Simulation summary

Compound; Space group; Functional; Bulk modulus [GPa]; lab value
Sn; I4/mmm; GFN1-xTB (tight binding); 53; Sn (I41/amd): bulk modulus 58.2 GPa (cast)
Ni2RhAl3; P4/mmm; PET-OMat-S (machine-learned potential); 168; -
SnGe; F-43m; WC; 52; -
Pt; -; AM05; 295; bulk modulus 278 GPa (compressibility)
ZnTe; R3m; PET-OMat-S (machine-learned potential); 41; ZnTe (F-43m): bulk modulus 50 GPa
La3Pt3Sb4; I-43d; PET-MAD-S 1.6 (machine-learned potential); 69; -
ZnO; -; DFT-PBEsol; 146; bulk modulus 142.6 GPa (wurtzite, x-ray diffraction under pressure)
KI; Pm-3m; PET-OMAD-S (machine-learned potential); 14; bulk modulus 10.1 GPa (CsCl structure, high-pressure phase, equation-of-state fit extrapolated to zero pressure, high-pressure X-ray diffraction)